Simulation summary

[PET-MAD-S 1.6 (machine-learned potential)] VWMoSi6 (No. 42): volume = 13.0 Å³ per atom
[PBE] Ti8Si7Ge (C2/m), neutral H interstitial, 32-atom cell, from the pure elements (remark: doubtful: it includes the strain energy of another functional's geometry): formation energy = 0.67 eV
[PBE] HfSnO4 (No. 65), (010) surface, 13.7 Å thick film (remark: doubtful: it includes the strain energy of another functional's geometry): surface energy = 1.07 J/m²
[SevenNet-0+D3(BJ) (machine-learned potential)] seifertite (silicon dioxide) (No. 60): volume = 7.8 Å³ per atom [experiment: SiO2 (P3221): volume = 12.54 Å³/atom (diffraction)]